Co(BrO4)2·6H2O (P-3m1): calculated and measured properties

### Volume
| source | value | notes |
|---|---|---|
| r2SCAN+rVV10 | 9.65 Å³/atom | calculated |
| experiment | 10.53 Å³/atom | 296 K, diffraction |